crystal  space group  case  method  remark  result  experimental value
RbCaSbI6  P312  -  DFT (PBEsol)  -  volume per atom 46.8 Å3/atom  -
AgZnAsS4  I-4  -  GW (G₀W₀@r²SCAN)  -  calculated band gap E_g 2.74 eV  -
SrCa5P3At3  Cm  -  r²SCAN+D3(BJ)  doubtful: it includes the strain energy of another functional's geometry  enthalpy of mixing ΔH_mix from the R-3m end members Sr2PAt and Ca2PAt 4.531 meV/atom  -
Ba3BiO  Pm-3m  -  PET-OMAD-S (machine-learned potential)  -  K_0 38 GPa  -
BaPtSn3  I4mm  -  DFT (r2SCAN)  without LO-TO splitting  top zone-centre optical mode 167 1/cm  -
K4H2ClBr  P2/m  biaxial ε_∥ = -3%, (001) plane  hybrid DFT (HSE06)  -  length of lattice vector a 7.283 angstrom; lattice constant b 4.202 angstrom; c-axis lattice parameter 7.675 angstrom; density 2.040 g/cm³; mean distance to the closest neighbouring atom 2.961 angstrom; smallest first-neighbour distance of potassium 2.884 angstrom  -
Ti5Pd  Cmmm  -  EAM (force field)  without LO-TO splitting  top zone-centre optical mode 293 1/cm  -
GaAl4P4Bi  R3m  -  DFT (r2SCAN)  -  ΔH_f -0.47 eV atom⁻¹  -
La5YCl6  Cm  -  rVV10  -  density 4.351 g/cm³; mean distance to the closest neighbouring atom 2.862 angstrom; length of lattice vector a 6.866 angstrom; lattice constant b 11.89 angstrom; c-axis lattice parameter 9.592 angstrom; β (conventional cell) 103.8 deg  -
HHgCl3  P-1  P = 1.5 GPa  HSE06+D3  without LO-TO splitting  top zone-centre optical mode 2725 1/cm  -
AlInN2  P-4m2  -  DFT (PBEsol)  -  highest zone-center phonon frequency of the computed cell 646.8 1/cm; enthalpy of mixing ΔH_mix from the F-43m end members AlN and InN 52.69 meV/atom  -
V2Pt3Zn  P4/mmm  -  hybrid DFT (HSE06)  -  calculated band gap E_g 0.00 eV  -
LiPbCl3  Pm  -  DFT (PBEsol)  -  Voigt–Reuss–Hill shear modulus 5.74 GPa; polycrystalline Young's modulus (Hill) 14.93 GPa; isotropic Poisson ratio (VRH) 0.300; polycrystalline longitudinal elastic wave velocity v_l 2.322 km s⁻¹; transverse acoustic velocity v_T in polycrystalline form 1.241 km s⁻¹  -
tetragonal SiS2  I-42d  -4.5% [001] uniaxial strain  DFT (r2SCAN)  -  length of lattice vector a 5.670 angstrom; c-axis lattice parameter 8.303 angstrom; density 2.294 g/cm³; mean distance to the closest neighbouring atom 2.134 angstrom; smallest first-neighbour distance of sulfur 2.134 angstrom; longest S bond length in the first coordination shell 2.134 angstrom  unstrained SiS2 (I-42d): a = 5.42, c = 8.718 Å (diffraction); unstrained SiS2 (orthorhombic, Ibam): density 2.04 g/cm³
RbLiCdSe2  I-4m2  -  DFT (r2SCAN)  -  volume per atom 27.2 Å3/atom  -
TaAg2In  P2/m  -  PET-OMat-S (machine-learned potential)  -  ΔH_f 0.27 eV atom⁻¹  -